Calculated properties

When Mo2NCl7 (P-1) is measured, the volume is 25.16 Å³/atom (diffraction). Within r2SCAN+U+rVV10, Mo2NCl7 [P-1] is found to have an atomic volume of 25.7 Å^3/atom.
Eu₄CmO(BO₃)₃ [Cm] was studied in r2SCAN, where its atomic volume equals 14.1 Å^3/atom.
Within r2SCAN+rVV10, Tl₄TeBr₂ [I-42d] is found to have an atomic volume of 33.8 Å^3/atom.
Pd4GaAl3 [R3] was studied in r2SCAN, where its atomic volume equals 14.5 Å^3/atom.
Within r2SCAN, NbW₃Be₈ [P3m1] is found to have an atomic volume of 10.7 Å^3/atom.
SrSc4Ag5 [P4/mmm] was studied in r2SCAN, where its atomic volume equals 21.5 Å^3/atom.
SnP2N4 [Cmm2] was studied in r2SCAN, where its atomic volume equals 13.7 Å^3/atom.
Pd₁₃Pt₂ [P-1] was studied in r2SCAN, where its atomic volume equals 15.0 Å^3/atom.
Within r2SCAN, NaDyS₂ [R-3m] is found to have an atomic volume of 22.6 Å^3/atom.
DySc2In3Te6 [C2/m] was studied in r2SCAN+rVV10, where its atomic volume equals 31.0 Å^3/atom.
Within r2SCAN, Sc6AsSe3 [P21/m] is found to have an atomic volume of 21.5 Å^3/atom.
Sr2AgBi [P4/mmm] was studied in r2SCAN+rVV10, where its atomic volume equals 31.7 Å^3/atom.